rev-vdW-DF2 gives SOF2 [P21/c] (at 1 GPa) a lattice constant a of 7.765 Å, a lattice constant b of 4.845 Å, a lattice constant c of 6.678 Å, a density of 2.341 g/cm³, a mean distance to the nearest neighbour of 1.540 Å and a mean distance from the F site to its first shell of neighbours of 1.634 Å.

HSE gives NbCo2B4 [Immm] a calculated band gap of 0.00 eV.

rev-vdW-DF2 gives In3GaTeSe3 [R3m] (-1.6% uniaxial strain along [11-20]) an energy relative to the unstrained cell of 1.338 meV/atom and a uniaxial stress, positive in tension of -0.857 GPa.

r²SCAN predicts that Cd2HgTe3 [P3m1] has a bulk modulus of 40 GPa.

r²SCAN predicts that GaAl2B2Sb5 [R3m] (R3m order with 40% unlike pairs) has a calculated band gap of 0.00 eV.

HSE06+D3(BJ) predicts that Sn2Pt3S5Se5 [P3m1] has a calculated smallest direct gap of 1.176 eV.

HSE predicts that CsSnBiBr6 [P-31c] has a formation energy of -1.14 eV/atom.

rSCAN predicts that K2HfHF5 [Amm2] (at 16 GPa) has a median energy of the optical transitions of 13.43 eV.

HSE06+D3 predicts that alpha-CF4 [C2/c] has a calculated smallest direct gap of 11.85 eV.

r²SCAN predicts that Y2CrPt3Si4 [P-4m2] has an elastic constant C13 of 125.1 GPa, an elastic constant C33 of 220.3 GPa, an elastic constant C44 of 76.21 GPa, a largest spin moment on one atom of 2.856 μB, a Poisson's ratio (Hill average) of 0.315 and a longitudinal speed of sound in a polycrystal of 5.137 km/s.

Measurements on UPd2Ge2 (I4/mmm) find an ordered moment of 1.97 μB (powder, for U, 4.2 K, neutron diffraction). rVV10 gives UPd2Ge2 [I4/mmm] (remark: not the ground state) a density of states within about 0.2 eV of the Fermi level of 1.337 states/eV per atom, a spin polarisation near the Fermi level of 45.14 % and a largest spin moment on one atom of 2.291 μB.

BEEF-vdW gives In2Ga2SSe5 [P-3m1] a calculated band gap of 0.00 eV.

r²SCAN gives Au4AgSb [C2/m] a mean distance from the Sb site to its 12 nearest neighbours of 3.013 Å.

GGA-PBEsol gives Al3InP4S12Se4 [P1] a volume of 23.4 Å³/atom.

Experiment gives Co2B (I4/mcm) a volume of 8.85 Å³/atom (diffraction). r²SCAN predicts that Co2B [Fddd] (spins ferromagnetic) has a volume of 8.6 Å³/atom.

r²SCAN gives Ti2Fe2Rh2GaAl [P-4m2] (remark: doubtful: the gap is so narrow that the bands may be inverted) an electron effective mass of 0.79 m_e.

MACE-MPA-0 (machine-learned potential) gives Ir5Ni3 [I-4m2] a lowest optical phonon at the zone centre (negative if imaginary) of 96.38 cm⁻¹.

GGA-PBEsol gives Au4Sn2BiSb [P2] a volume of 23.1 Å³/atom.

TASK gives C8H10N2 [P21/c] a calculated band gap of 7.30 eV.

N12 gives Rh5Cu4 [I4/mmm] (remark: doubtful: it includes the strain energy of another functional's geometry) a formation energy of 0.10 eV/atom.

Measurements on unstrained Ni (fcc, Fm-3m) find a saturation moment per atom of 0.6 μB. r²SCAN gives hcp Ni [P63/mmc] (-3% biaxial strain in the (10-10) plane) a magnetic moment of 0.72 μB/atom.

rVV10+SOC predicts that SrGe2Te3 [P-3m1] has a lowest optical phonon at the zone centre (negative if imaginary) of -52.45 cm⁻¹.

GGA-PBEsol predicts that Al3P2As [P3m1] (at 1 GPa) has a static dielectric constant of 10.8.

GGA-PBEsol predicts that Ba6Re2N6O [R-3] (-0.8% biaxial strain in the (0001) plane) has a lattice constant a of 7.986 Å, a lattice constant c of 17.20 Å, a density of 6.796 g/cm³, a mean distance to the nearest neighbour of 2.216 Å, a shortest distance from N to its first shell of neighbours of 1.808 Å and a longest distance from N to its first shell of neighbours of 1.808 Å.